DFT results

When C1 Ge3 Sn4 in Amm2 is calculated with DFT (PBEsol), the density is 5.853 g/cm³, the mean distance to the nearest neighbour is 2.427 Å, the lattice constant a is 4.117 Å, the lattice constant b is 8.291 Å, the lattice constant c is 11.71 Å and the mean distance from the Sn site to its first shell of neighbours is 2.443 Å. We ran DFT-LDA on Ge4 S1 Se2 Te1 in Pm (-3% uniaxial strain along [010]) and found that its hole mass (harmonic mean over directions) is 0.505 m_e. We ran DFT (PBE) on ordered Ga0.2Al0.8Sb in Cm (remark: doubtful) and found that its mean electron effective mass is 0.06 m_e. We ran PBE+D3(BJ) on Al1 Au1 Se1 Te1 in Pmm2 and found that its lattice constant a is 4.053 Å, its lattice constant b is 4.109 Å, its lattice constant c is 5.694 Å, its density is 7.539 g/cm³, its mean distance to the nearest neighbour is 2.651 Å and its shortest distance from Te to its first shell of neighbours is 2.738 Å. When 4H-silicon carbide (+2.25% biaxial strain in the (0001) plane) is calculated with HSE06@PBE, the calculated smallest direct gap is 4.357 eV. Measurements on unstrained SiC (3C, F-43m) find a smallest direct gap of 6.0 eV (298 K). When Ag2 Al1 Cu1 in Pmm2 is calculated with SevenNet-l3i5 (machine-learned potential), the volume is 15.7 Å³/atom. When ordered AlP0.375As0.625 in Cm (Cm order with 54% unlike pairs) is calculated with DFT (PBE), the energy relative to the Cm order with 46% unlike pairs is -1.540 meV/atom. When Cu3 Ni3 Sn2 in Pmm2 (+1% biaxial strain in the (100) plane) is calculated with DFT (PBEsol), the volume is 13.2 Å³/atom. We ran BLYP on O6 Ru1 Sn1 Sr2 in I4/m (+1% biaxial strain in the (100) plane, other dimensions held) (remark: not the ground state) and found that its net magnetic moment is 0.20 μB/atom. We ran HSE06@PBE on Bi2 Ge2 Se1 Te4 in Cm (remark: doubtful: the k-points may have missed a band edge, or a crossing of bands) and found that its calculated band gap is 0.61 eV. When Bi1 S3 Sb1 in C2/m is calculated with PBE+D3(BJ), the volume is 24.6 Å³/atom. We ran PET-MAD-S 1.6 (machine-learned potential) on 10H-zinc sulfide (-0.8% biaxial strain in the (10-10) plane) and found that its volume is 19.4 Å³/atom. In the lab, unstrained ZnS (10-layer polytype, P63mc) shows a volume of 19.76 Å³/atom (diffraction).